DFT results

HSE06 with spin-orbit coupling gives orthorhombic CdSb (cadmium monoantimonide) (Pbca) (at the r2SCAN+rVV10 geometry) a computed E_g of 0.50 eV. Experimentally, CdSb (Pbca) has a band gap of 0.45 eV (300 K, quoted from Ermanis and Miller). revPBE+D3 gives SrFe12O19 (P63/mmc) (remark: D3 may have made this false) a Fe spin moment of 3.58 μ_B and an O spin moment of 0.40 μ_B. vdW-DF2 predicts that Cr2(SO4)3 (R-3) has a cell length a of 8.279 Å and a unit-cell parameter c of 22.458 Å. Experiment gives Cr2(SO4)3 (R-3) a = 8.124, c = 21.944 Å (diffraction). OFR2 gives half-Heusler HfPdSn (F-43m) a cell length a of 6.286 Å. As measured, it has a = 6.299 Å (diffraction).